DFT results

When 2H-molybdenum(IV) telluride (P6_3/mmc) is calculated with the RPA on the volume (on r2SCAN's orbitals), the V_0 (RPA) is 25.68 Å^3/atom. When it is measured, the volume is 24.96 Å³/atom (diffraction).

We ran the RPA on the volume (on r2SCAN's orbitals) on tetragonal Hg2SeS (P-4m2) and found that its V_0 (RPA) is 27.32 Å^3/atom.